Computed values

HSE06@PBE predicts that monoclinic ordered Sn₀.₅Ge₀.₅Si₂N₄ in Pm has a calculated energy band gap of 4.03 eV.
r2SCAN0 gives orthorhombic AgAuS in Cmcm (remark: doubtful: the k-mesh, or the interpolation on it, may be too coarse) a calculated energy band gap of 2.16 eV.
DFT-PBEsol gives trigonal Ba₃ZrHf₂O₉ in P3̄m1 a calculated energy band gap of 3.34 eV.
hybrid DFT (HSE06) gives cubic MnFeNiAl in F4̄3m a calculated energy band gap of 0.00 eV.
DFT-PBE predicts that trigonal WReSSe₃ in P3m1 has a calculated energy band gap of 0.00 eV.
hybrid DFT (HSE06) predicts that tetragonal ordered MgS₀.₅Se₀.₅ in P4̄m2 has a calculated energy band gap of 3.74 eV.
r2SCANh gives wurtzite aluminum nitride a calculated energy band gap of 5.53 eV. Measurements on it find a band gap of 6.2 eV (2H, 300 K).
optB88-vdW gives Zn2SnSiO6 in R3 (+2% biaxial strain in the (0001) plane) a calculated energy band gap of 1.87 eV.
PBEsol+D3(BJ) gives rhombohedral ordered InTe₀.₅Se₀.₅ in R3m a calculated energy band gap of 0.20 eV.
PBE0 gives rhombohedral ordered Na₀.₅Li₀.₅BiO₃ in R3 a calculated energy band gap of 2.25 eV.
DFT-PBEsol gives rhombohedral ordered Cd₀.₇₅Hg₀.₂₅Te in R3m (remark: doubtful: the gap is so narrow that the bands may be crossed or inverted) a calculated energy band gap of 0.10 eV. When Cd0.75Hg0.25Te (alloy, F-43m) is measured, the optical gap is 1.03 eV (film, electrodeposited, annealed at 300 C, optical absorption).
HSE06@PBE predicts that monoclinic Sn₂PtS₅Se in Cm (+2% biaxial strain in the (100) plane) has a calculated energy band gap of 1.49 eV.
HSE06@PBE predicts that an isolated sheet of ordered Zn₀.₅Hg₀.₅Br₂ (+1.2% biaxial strain in its plane) has a calculated energy band gap of 3.21 eV.
DFT-PBEsol predicts that tetragonal MgGeO₂ in P4/nmm (on the lattice of MgSnO2) has a calculated energy band gap of 0.99 eV.
GW (G0W0@PBEsol) predicts that double perovskite Cs₂AgInF₆ has a calculated energy band gap of 4.69 eV.
SCAN gives orthorhombic ordered Ba₀.₅Sr₀.₅TiO₃ in Pmm2 (+1.6% uniaxial strain along [001]) a calculated energy band gap of 2.52 eV. In experiments on Ba0.5Sr0.5TiO3 (alloy, Pm-3m), the optical gap is 3.05 eV (film, spin-coated at 5500 rpm on Si(100), annealed 850 C, reflectance Tauc plot).
HSE03 predicts that B20 cobalt monogermanide in P2₁3 (at 5 GPa) has a calculated energy band gap of 0.00 eV. In experiments on CoGe (P213) at ambient pressure, the band gap is 0 eV (metallic, no gap).
hybrid DFT (HSE06) gives rhombohedral LaBiIn₂O₆ in R32 a calculated energy band gap of 3.01 eV.
PBE0@PBE gives tetragonal SrPbZr₂O₆ in I4̄2m (+1% uniaxial strain along [100]) a calculated energy band gap of 5.43 eV.
HSE06@PBE gives an isolated sheet of PbBrI a calculated energy band gap of 3.44 eV.
DFT-PBEsol predicts that tetragonal LaYAl₂O₆ in I4̄2m has a calculated energy band gap of 3.62 eV.
DFT (LDA) predicts that TaWCrC in P-3m1 (-1.2% uniaxial strain along [0001]) has a calculated energy band gap of 0.00 eV.
DFT (r2SCAN) gives an isolated sheet of ScTeCl (+3.6% uniaxial strain in its plane, at right angles to a shortest lattice vector, other dimensions held) a calculated energy band gap of 2.39 eV.
hybrid DFT (HSE06) predicts that orthorhombic RbYOTe in Pmm2 (-1.5% biaxial strain in the (001) plane) has a calculated energy band gap of 0.79 eV.
HSE06@PBE gives cristobalite-type boron arsenate a calculated energy band gap of 6.50 eV.
DFT (LDA) gives monoclinic ordered NiGe₀.₂₅Si₀.₇₅ in Pm (+1.5% uniaxial strain along [100]) a calculated energy band gap of 0.00 eV.
DFT-PBE gives orthorhombic GeZrCSn in Pmm2 a calculated energy band gap of 0.00 eV.
DFT-PBE predicts that an isolated sheet of In₆TeS₅ has a calculated energy band gap of 1.92 eV.
rSCAN predicts that an isolated sheet of ordered MoS₁.₅Se₀.₅ has a calculated energy band gap of 1.61 eV.
DFT-PBEsol gives monoclinic BaZrAl₈ in C2/m (+2.4% uniaxial strain along [010]) a calculated energy band gap of 0.00 eV.
DFT-PBEsol gives orthorhombic Al₃P₂As in Imm2 a calculated energy band gap of 1.36 eV.
GW (G0W0@PBEsol) predicts that trigonal Zn₃S₂Se in P3m1 (-1.2% biaxial strain in the (11-20) plane) has a calculated energy band gap of 2.33 eV.